| Compound | Symmetry | System | Theory | Remark | Result | lab value |
|---|---|---|---|---|---|---|
| (0 0 1)-oriented orthorhombic YFeAl4 surface | Pmma | 6.7 Å thin film | mBEEF | doubtful: it includes the strain energy of another functional's geometry | surface energy 1.5 J m-2 | - |
| cubic PbS2 (lead(IV) sulfide) | Pa-3 | (0 0 1) facet, 10.3 Å thin film | HSE12 | - | theoretical electronic band gap 1.8 eV | - |
| RuS (ruthenium monosulfide) | - | two-dimensional crystal | HSE06 | doubtful | work function Φ 4.8 eV | - |
| rhombohedral Pb6SnS7 | R-3 | - | r2SCAN | - | unit-cell parameter a 11.14 Å; c-axis lattice parameter 10.31 Å | - |
| triclinic Sb2SnSe5 | P1 | neutral Se monovacancy (site 1 of 5), supercell size: 32 atoms | vdW-DF2 | - | theoretical max. energy gap near EF 0.941 eV; theoretical electronic gap between occupied and empty levels 0.941 eV | - |
| MgY5Sc4 | P4/mmm | - | PBEsol | - | elastic constant C33 52.85 GPa; elastic constant C44 36.07 GPa; Poisson's ratio (Voigt–Reuss–Hill average) 0.300; longitudinal sound velocity vl (polycrystalline) 4.303 km/s; polycrystalline shear wave velocity 2.298 km/s; elastic Debye temperature θD 254.5 K | - |
| (0 0 1)-oriented orthorhombic SrMg2Ag surface | Cmcm | 8.4 Å thin film | HSE06 | doubtful: it includes the strain energy of another functional's geometry | surface energy 0.7 J m-2 | - |
| (11-20)-oriented rhombohedral Al5P2As2Sb surface | R3m | 6.0 Å thin film | HSE06 | - | mean distance to the closest neighbouring atom 2.402 Å; film thickness t from the outermost nuclear positions 4.961 Å; minimum nearest-neighbour distance 2.314 Å | - |
| orthorhombic VW4Ge2Si8 | Fmm2 | - | TM | - | near-Fermi-level density of states (DOS, window half-width ≈ 0.4 eV) 0.240 states/eV per atom | - |
| scheelite-type scandium vanadate | I4_1/a | vanadium-site Pb, with 10% lead | HSE06 | - | theoretical max. energy gap near EF 3.507 eV; theoretical electronic gap between occupied and empty levels 0.282 eV; total spin moment per cell 1 Bohr magnetons; maximum atom-resolved spin moment 0.161 Bohr magnetons | undoped ScVO4 (I41/amd): optical gap = 3.49 eV (77 K, lowest band of the luminescence excitation spectrum) |
| hexagonal WRh3 | P6_3/mmc | - | SCAN | - | near-Fermi-level density of states (DOS, window half-width ≈ 0.4 eV) 0.663 states/eV per atom | - |
| TiTaMoRh | F-43m | - | MGGAC | - | near-Fermi-level density of states (DOS, window half-width ≈ 0.2 eV) 0.432 states/eV per atom; mean magnitude of the group velocity on the Fermi surface 3.648 10⁵ m/s | - |
| TaMo | C2/m | (100) surface, 11.9 Å film | HSE06 | - | work function Φ 3.9 eV | - |
| rhombohedral Bi2AsS | R-3m | - | PET-OMat-S (machine-learned potential) | - | isotropic shear modulus μ (Hill approximation) 15.09 GPa; Young's modulus (Voigt–Reuss–Hill average) 41.67 GPa; elastic constant C11 78.71 GPa; elastic constant C12 31.66 GPa; elastic constant C13 61.27 GPa; elastic constant C33 98.55 GPa | - |
| tistarite (titanium(III) oxide) | - | Ti-site Au, with 25% gold | GFN1-xTB (tight binding) | - | near-Fermi-level density of states (DOS, window half-width ≈ 0.4 eV) 0.866 states/eV per atom | - |
| TiSn2S2TeSe3 | Cm | - | rev-vdW-DF2 | - | near-Fermi-level density of states (DOS, window half-width ≈ 0.4 eV) 0.302 states/eV per atom | - |
| (1 1 0)-oriented tetragonal FeRh2Al3 surface | P4/mmm | 4.1 Å thin film | r2SCAN | doubtful: it includes the strain energy of another functional's geometry | surface energy 1.9 J m-2 | - |
| Nb4ZnSi | P4/mcc | Al substituting for Si, 1 in 4 | r2SCAN | - | unit-cell parameter a 6.247 Å; c-axis lattice parameter 5.113 Å; mean dopant-site bond length (CN = 10) 2.655 Å; relative change in volume per atom 0.790 % | - |
| orthorhombic Zr3NiO | Cmcm | Ni-site Ge, 1 in every 6 substituted | r2SCAN | - | near-Fermi-level density of states (DOS, window half-width ≈ 0.4 eV) 0.671 states/eV per atom | - |
| TiMoPt2Al4 | Pmm2 | - | MACE-MPA-0 (machine-learned potential) | - | mean atomic volume 16 Å³/atom | - |
| NbNi3 | - | (001)-oriented slab, ca. 14 Å thick, outermost niobium exchanged for tin | r2SCAN | - | near-Fermi-level density of states (DOS, window half-width ≈ 0.2 eV) 0.707 states/eV per atom | - |
| (11-20)-oriented rhombohedral ordered Ba0.8Ca0.2Te surface | R-3m | 7.2 Å thin film | r2SCAN | - | electron affinity (EA) 2.5 eV | - |
| monoclinic CsK3Cu2P2 | Pm | neutral Cs monovacancy, 32-atom host supercell, chemical potentials taken from the elemental phases | PBEsol | - | formation energy E_f 0.9 eV | - |
| orthorhombic In2Ga3Al2Sb7 | Imm2 | neutral Al self-interstitial, supercell size: 28 atoms | r2SCAN | doubtful | total spin moment per cell 0.092 Bohr magnetons; maximum atom-resolved spin moment 0.016 Bohr magnetons | - |